DFT results

At the PBEsol level, corundum-type Ti₂O₃ shows a calculated bandgap of 0.00 eV. As measured, Ti2O3 (R-3c) has a band gap of 0.1 eV (corundum, earlier experiment). According to r2SCAN, ordered Cd₀.₅Zn₀.₅O (Cm) (+3.38% [010]/[100] shear strain) has a mean nearest-neighbour distance of 2.042 Å, a shortest Cd–neighbor distance in the first coordination shell of 2.159 Å and a maximum first-shell bond length around cadmium of 2.236 Å. At the PBEsol level, Cs2GeI6 (Fm-3m) (-3.6% uniaxial strain along [110]) (remark: without LO-TO splitting) shows a highest optical phonon frequency at Γ of 167 cm⁻¹. According to MACE-MPA-0 (machine-learned potential), sodium indium copper oxide (NaInCu₂O₄) (Amm2) (remark: without LO-TO splitting) has a highest optical phonon frequency at Γ of 603 cm⁻¹. At the PBE level, an isolated sheet of titanium oxide (TiO₂) (remark: doubtful: it includes the strain energy of another functional's geometry) shows a formation energy of -2.89 eV/atom. According to LDA, intermetallic AuLiGa (F-43m) has a calculated bandgap of 0.00 eV. At the rSCAN level, MnCl2 (C2/m) shows a net spin moment of 0.00 μB per atom. At the HSE06 level, ordered In₀.₆Al₀.₄As₀.₆Sb₀.₄ (R3m) shows a calculated bandgap of 0.00 eV. According to PBEsol, intermetallic Ir₂PtNiAl₄ (Pm) has a mean bond length between the Al site and its 8 nearest neighbours of 2.592 Å. According to PBE, NaZn2 (Fd-3m) (at 2.5 GPa) (remark: doubtful) has a density of states within about 0.2 eV of the Fermi energy of 0.300 states/eV per atom. According to PBE, SrAuNiSn2 (P4/nmm) has a formation energy of -0.50 eV/atom. At the PBEsol level, intermetallic Fe₄Co₃Mn (Im-3m) shows an incompressibility of 217 GPa. At the PBEsol level, an isolated sheet of ordered Hf₀.₅Ti₀.₅SeTe (cell parameters taken from HfZrSe₂Te₂) (remark: doubtful) shows a density of states within about 0.2 eV of the Fermi energy of 0.244 states/eV per atom. According to HSE06, Pb2SSe (R-3m) has a calculated minimum direct energy gap of 0.952 eV. As measured, PbS0.5Se0.5 (alloy, Fm-3m) has a band gap of 0.33 eV (300 K). At the PBE level, Na5FBr4 (I4/mmm) shows a hole effective mass (harmonic mean over directions) of 1.671 m_e. According to PET-OMat-S (machine-learned potential), bcc In has a volume of 27.7 Å3/atom. When In (I4/mmm) is measured, the volume is 26.14 Å³/atom (diffraction). According to GFN1-xTB (tight binding), ZrSi5N8 (I-4) has an effective mass of electrons of 4.13 m_e. According to PBEsol, ordered Zr₀.₅Ti₀.₅H (Pmmm) (uniaxially strained by +3% along [010]) has a volume of 11.3 Å3/atom. According to rev-vdW-DF2, Au (Fm-3m) has a density of states within about 0.2 eV of the Fermi energy of 0.291 states/eV per atom, an average Fermi velocity of 13.18 10⁵ m/s, an isotropic shear modulus μ (Hill approximation) of 22.07 GPa, an E_VRH of 63.28 GPa, an elastic stiffness c11 of 175.3 GPa and an elastic stiffness c12 of 151.3 GPa. Measurements on Au (Fm-3m) find a shear modulus of 27 GPa (fcc), a Young's modulus of 79 GPa (fcc), a C11 of 186 GPa (fcc) and a C12 of 157 GPa (single crystal, 298 K, adiabatic). According to PBEsol, intermetallic Zr₄Co₂In₅ (P2/m) (-1.5% (001) biaxial strain) has a density of states within about 0.4 eV of the Fermi energy of 0.547 states/eV per atom, an energy difference ΔE with respect to the unstrained lattice of 5.372 meV/atom and a ⟨σ_∥⟩ (tension positive) of -2.802 GPa. At the PBEsol level, hafnium cobalt iridium antimonide (Hf₄CoIr₃Sb₄) (P-43m) shows a hole effective mass (harmonic mean over directions) of 0.352 m_e, an isotropic shear modulus μ (Hill approximation) of 78.95 GPa, an E_VRH of 204.5 GPa, an elastic stiffness c11 of 268.8 GPa and an elastic stiffness c12 of 115.4 GPa. At the PET-MAD-S 1.6 (machine-learned potential) level, HfTi3O8 (P2/m) (-2.4% biaxial strain in the (001) plane) shows a volume of 10.7 Å3/atom. According to GLLB-SC, ordered Cd₀.₅Zn₀.₅SiO₃ (R3) has an effective mass of electrons of 0.37 m_e. According to LAK, NiAs-type CrTe has a formation energy of -0.29 eV/atom. At the SevenNet-l3i5 (machine-learned potential) level, Y2GeSiO7 (Cm) shows an isotropic shear modulus μ (Hill approximation) of 50.79 GPa and an E_VRH of 134.7 GPa. At the optB88-vdW level, intermetallic BaPd₅ (P6/mmm) (+4.5% [11-20]/[1-100] shear strain) shows a density of states within about 0.2 eV of the Fermi energy of 0.867 states/eV per atom. At the r2SCAN+D3(BJ) level, scandium indium gallium oxide (ScIn₂GaO₆) (R3) shows a volume of 11.6 Å3/atom. At the rev-vdW-DF2 level, TiReTe4 (P-6m2) (at 2 GPa) shows a lattice parameter a of 3.638 Å, a unit cell dimension c of 13.12 Å, a theoretical density of 8.222 g/cm^3, a mean nearest-neighbour distance of 2.729 Å and a mean bond length between the Te site and its 3 nearest neighbours of 2.729 Å. According to rVV10, lead bismuth tantalum oxide (Pb₂BiTaO₆) (Pmm2) has an effective mass of electrons of 0.53 m_e. According to PBEsol, sodium niobium tungsten oxide (NaNbWO₆) (Imma) has a volume of 15.4 Å3/atom. At the HSE06@PBE level, ordered Ga₀.₇₅Al₀.₂₅N (Amm2) shows a calculated bandgap of 3.54 eV. In the lab, Ga0.75Al0.25N (alloy, amorphous) shows an optical gap of 4.1 eV (film, from transmission cutoff near 300 nm, UV-visible transmission). According to r2SCAN, ScInSiGeO₇ (P1) has a volume of 12.2 Å3/atom.